{"formula": "Ga3AlAs4", "sg": "Pc", "xc": "PET-OMat-S+D3(BJ) (machine-learned potential)", "average volume per atom [Å^3/atom]": 22.9}
{"formula": "ThCr2Si2-type BaNi2As2", "case": "+3% uniaxial strain along [001]", "xc": "GGA-PBEsol", "density of states N(E) averaged over approximately EF ± 0.2 eV [states/eV per atom]": 0.799, "strain energy per atom [meV/atom]": 1.824, "stress along the uniaxial loading direction (positive for tension) [GPa]": 0.942}
{"formula": "GeBr4", "sg": "P2_1/c", "case": "+3% biaxial strain in the (001) plane", "xc": "CHGNet 0.3.0+D3(BJ) (machine-learned potential)", "strain energy per atom [meV/atom]": 1.796, "direction-averaged in-plane stress σip (positive for tension) [GPa]": 0.261}
{"formula": "HfSn3Se8", "sg": "I-42m", "xc": "MACE-MPA-0 (machine-learned potential)", "average volume per atom [Å^3/atom]": 26.2}
{"formula": "WMoS2Se2", "sg": "P-6m2", "xc": "PBE+D3(BJ)", "remark": "without LO-TO splitting", "ω_max(Γ) [cm^-1]": 455}
{"formula": "Mg2Sn", "sg": "Fm-3m", "case": "on the lattice of Mg2Pb", "xc": "vdW-DF-cx", "remark": "without LO-TO splitting", "ω_max(Γ) [cm^-1]": 240, "measured": "unstrained Mg2Sn (antifluorite, Fm-3m): highest zone-centre phonon 221 cm⁻¹ (ceramic, 300 K, Raman spectroscopy)"}
{"formula": "GaN", "case": "free-standing 2D crystal", "xc": "GGA-PBE", "theoretical Eg [eV]": 2.16}
{"formula": "spinel ZnCr2S4", "sg": "Fd-3m", "case": "-1.5% uniaxial strain along [001]", "xc": "GGA-PBE", "remark": "doubtful: the gap is so narrow that the bands may be crossed or inverted", "theoretical Eg [eV]": 0.10}
{"formula": "ZrPtSe3Te", "case": "sheet, -1% biaxial strain in its plane", "xc": "CHGNet 0.3.0 (machine-learned potential)", "strain energy per atom [meV/atom]": 0.494, "average in-plane stress (tensile positive) [N/m]": -0.177}
{"formula": "PtNiGe2", "sg": "Pmc21", "case": "+2.4% biaxial strain in the (001) plane", "xc": "GGA-PBEsol", "average volume per atom [Å^3/atom]": 15.3}
{"formula": "BGaAl2Sb4", "sg": "Cm", "xc": "r2SCAN meta-GGA", "remark": "doubtful: the gap is so narrow that the bands may be inverted", "harmonic mean of the directional hole effective masses [m₀]": 0.132}
{"formula": "Ti3NbC4", "sg": "P-43m", "xc": "r2SCAN+SOC", "formation energy [eV/atom]": -0.34}
{"formula": "Mg3ZnO4", "sg": "Pm-3m", "case": "at 20 GPa", "xc": "GGA-PBEsol", "static relative permittivity": 9.4}
{"formula": "LiSnH3", "sg": "P4mm", "xc": "GGA-PBE", "remark": "doubtful: it relaxed to a cell whose proportions differ from the given one's by over 8%", "harmonic mean of the directional hole effective masses [m₀]": 0.114}
{"formula": "Li2RhIn", "sg": "F-43m", "case": "on the lattice of Li2AgIn", "xc": "GGA-PBEsol", "density of states N(E) averaged over approximately EF ± 0.2 eV [states/eV per atom]": 0.399, "mean Fermi speed [10⁵ m/s]": 6.886, "unscreened plasma energy averaged over polarisation directions [eV]": 5.579, "product of resistivity and electron mean free path, averaged over directions [10⁻¹⁶ Ω m²]": 11.67}
{"formula": "In5Sb4As", "sg": "R3m", "case": "+3% uniaxial strain along [0001]", "xc": "PET-OMat-S (machine-learned potential)", "average volume per atom [Å^3/atom]": 35.8}